{"compound": "rutile IrO2", "system": "(100) facet, 17.9 Å thick layer", "method": "DFT-PBEsol", "surface energy σ [J/m²]": 2.25}
{"compound": "In2AlAs2Sb", "space_group": "P3m1", "system": "(11-20) facet, 6.5 Å thick layer", "method": "DFT-PBEsol", "VBM depth below vacuum [eV]": 5.03}
{"compound": "CaBi2", "space_group": "Cmcm", "system": "(001) facet, 4.5 Å thick layer", "method": "DFT-PBEsol", "work function φ [eV]": 3.75}
{"compound": "Sc2ZnSiO6", "space_group": "P2_1/c", "system": "neutral V_{Si}, 40-atom supercell, referenced to the pure elements", "method": "optB88-vdW", "remark": "doubtful: it includes the strain energy of another functional's geometry", "defect formation energy [eV]": 12.77}
{"compound": "ferroelectric NaNO2", "method": "MACE-MPA-0+D3(BJ) (machine-learned potential)", "mean atomic volume [Å^3/atom]": 13.3, "expt.": "volume = 13.00 Å³/atom (30 K, diffraction)"}
{"compound": "ordered Hf0.5Zr0.5Cl4", "space_group": "P2", "method": "MACE-MPA-0+D3(BJ) (machine-learned potential)", "G_Hill [GPa]": 7.35, "E_VRH [GPa]": 18.67, "highest phonon frequency at q = 0 for the cell used in the calculation [1/cm]": 388.2, "Hill-averaged Poisson ratio": 0.270}
{"compound": "NbSF2", "space_group": "P4/mmm", "method": "DFT (LDA)", "density of states within about 0.4 eV of the Fermi energy [states/eV per atom]": 0.459}
{"compound": "HfZrTi2Nb2N6", "space_group": "C2", "method": "DFT (LDA)", "density of states within about 0.4 eV of the Fermi energy [states/eV per atom]": 0.392}
{"compound": "ordered Sn0.5Si0.5O2", "space_group": "Cmmm", "method": "DFT-PBE", "mean atomic volume [Å^3/atom]": 10.2}
{"compound": "HgCd2S2Se", "space_group": "P3m1", "system": "(11-20) facet, 6.3 Å thick layer", "method": "DFT-PBEsol", "E_vac − E_CBM [eV]": 4.30}
{"compound": "ZnCdAl4O8", "space_group": "Amm2", "method": "DFT-PBEsol", "remark": "doubtful", "mh* (harmonic average over directions) [m_0]": 1.868}
{"compound": "TiTaNbC3", "space_group": "P3m1", "system": "(11-20) facet, 7.7 Å thick layer", "method": "DFT-PBE", "density of states within about 0.2 eV of the Fermi energy [states/eV per atom]": 0.367}